Calculated properties

In experiments on RuSn2 (I4/mcm), a = 6.389, c = 5.693 Å (diffraction). At the r²SCAN level, RuSn₂ (I4/mcm, #140) shows a lattice constant a of 6.388 Å, a lattice constant c of 5.771 Å, a density of 9.548 g/cm³, a mean distance to the nearest neighbour of 2.792 Å and a mean distance from Sn to its 15 nearest neighbours of 3.230 Å.
According to r²SCAN, Ni3HgGa2 (P4/mmm) has a density of states within about 0.4 eV of the Fermi level of 0.468 states/eV per atom.
According to GGA-PBEsol, RhAuCd₂In₂ (P4mm, #99) (1 + 1 superlattice) has a volume of 22 Å³ per atom.
Experiment gives CuInSe2 (I-42d) a band gap of 1.05 eV (optical absorption). According to HSE, CuAu-ordered copper indium diselenide has a computed band gap of 0.7 eV.
According to rMS-RPBEl, LiCo₂Si (Fm-3m, #225) has a density of states within about 0.4 eV of the Fermi level of 0.485 states/eV per atom.
When ZnSe (F-43m) is measured, the band gap is 2.82 eV. At the LDA level, zinc-blende ZnSe shows a computed band gap of 1.2 eV.
At the HSEsol level, ordered TiCoSi₀.₅Ge₀.₅ (Pmc2₁, #26) (4 + 4 superlattice) shows a volume of 13 Å³ per atom.
According to GGA-PBEsol, HfAuIn (F-43m, #216) has a Poisson's ratio (Hill average) of 0.301, a longitudinal speed of sound in a polycrystal of 4.048 km/s, a transverse speed of sound in a polycrystal of 2.158 km/s and an elastic Debye temperature of 257.6 K.
At the AM05 level, MgCdGe2P4 (R3m) (1 + 1 superlattice) shows a density of states within about 0.4 eV of the Fermi level of 0.219 states/eV per atom.
According to GGA-PBEsol, WPtRhCo (Pma2, #28) (2 + 2 superlattice) has a density of states within about 0.4 eV of the Fermi level of 0.821 states/eV per atom, a spin polarisation near the Fermi level of -7.04 % and a largest spin moment on one atom of 0.737 μB.
At the PET-OMat-S (machine-learned potential) level, ordered Cr₂As₀.₅P₀.₅ (P4/mmm, #123) (1 + 1 superlattice) (remark: not the ground state) shows a bulk modulus of 151 GPa.
At the revTPSS level, Mn₂FeCo (Amm2, #38) (1 + 1 superlattice) shows a density of states within about 0.4 eV of the Fermi level of 1.300 states/eV per atom.
According to EAM (force field), MoCo₃Pt₄ (I4/mmm, #139) has a volume of 14 Å³ per atom.
At the LDA level, MnCo₃Al₄ (P4/mmm, #123) shows a magnetic moment of 0.2 μB per atom.
At the SCAN+rVV10 level, YCu3AsP (P3m1) (1 + 1 superlattice) shows a formation energy of -0.6 eV per atom.
At the PET-MAD-S 1.6 (machine-learned potential) level, Rh6IrPt (P4/nmm) (2 + 2 superlattice) shows a shear modulus (Hill average) of 145.4 GPa, a Young's modulus (Hill average) of 366.8 GPa, a Poisson's ratio (Hill average) of 0.261, a longitudinal speed of sound in a polycrystal of 5.495 km/s, a transverse speed of sound in a polycrystal of 3.123 km/s and an elastic Debye temperature of 429.0 K.
In the lab, AuAl2 (Fm-3m) shows a Debye temperature of 297 K (CaF2 type, calorimetric, from 1.4-4.2 K heat capacity, low-temperature calorimetry). At the r²SCAN level, purple plague (AuAl₂) shows a Poisson's ratio (Hill average) of 0.331, a longitudinal speed of sound in a polycrystal of 4.835 km/s, a transverse speed of sound in a polycrystal of 2.431 km/s and an elastic Debye temperature of 309.4 K.
At the GGA-PBEsol level, MnNi₄Cu₃ (P4/mmm, #123) shows a magnetic moment of 0.4 μB per atom.
According to r²SCAN, ordered Sc₂Sn₀.₅Ge₀.₅S (P2/c, #13) (2 + 2 superlattice) has a density of states within about 0.4 eV of the Fermi level of 0.518 states/eV per atom.
At the r²SCAN level, Co₃Al (Fm-3m, #225) shows a formation energy of -0.3 eV per atom.
According to GGA-PBEsol, NbCrB₃ (Amm2, #38) (1 + 1 superlattice) has a formation energy of -0.6 eV per atom.
At the BLYP level, Mg₄RhNiAuAg (R3m, #160) (1 + 1 superlattice) shows a density of states within about 0.4 eV of the Fermi level of 0.432 states/eV per atom.
According to PET-OMat-S (machine-learned potential), Fe₂Co₂PtNi (P6mm, #183) (1 + 1 superlattice) has a bulk modulus of 137 GPa.
At the LDA level, Na₂RhSbSe₄ (P2/m, #10) (1 + 1 superlattice) (remark: doubtful: it includes the strain energy of another functional's geometry) shows a formation energy of -0.6 eV per atom.